First-principles data

Al8Te2Se3S3 [Cm], -2.25% biaxial strain in the (100) plane by r²SCAN+D3(BJ) → volume 24.5 Å³/atom
ordered Sn0.125Si0.875 [No. 6] by DFT-PBE → volume 22.1 Å³/atom
rhombohedral lanthanum orthoferrite by DFT-PBE → volume 12.3 Å³/atom; vs experimental value: LaFeO3 (Pnma): volume 12.14 Å³/atom (275 K, diffraction)
InAlO3 [No. 155], (10-10) in-plane biaxial strain of -1% by DFT-PBEsol → volume 10.4 Å³/atom
titanium orthosilicate (TiSiO4) [No. 3], -3% strain applied along the [001] axis by SevenNet-l3i5 (machine-learned potential) → volume 16.5 Å³/atom
Ta [Im-3m] by DFT-PBE → volume 18.3 Å³/atom; vs experimental value: volume 18.01 Å³/atom (diffraction)
SiSn [Cm], +0.75% uniaxial strain along [010] by SevenNet-0 (machine-learned potential) → volume 27.3 Å³/atom
CSi5N8 [No. 82], -0.5% strain applied along the [001] axis by DFT-PBEsol → volume 8.9 Å³/atom